Simulation summary

La2Au4AgPb in R-3m by MACE-MPA-0 (machine-learned potential) => volume 24 Å³/atom
Si₃Sn in P-4m2, #115, under biaxial strain of -1.6% in the (001) plane by MACE-MPA-0 (machine-learned potential) => volume 24 Å³/atom
In4AlP4Bi in Cm by PBEsol+D3 => volume 26 Å³/atom
alpha-HfNBr by PBE+D3(BJ) => volume 21 Å³/atom [lab value: volume = 21.12 Å³/atom (diffraction)]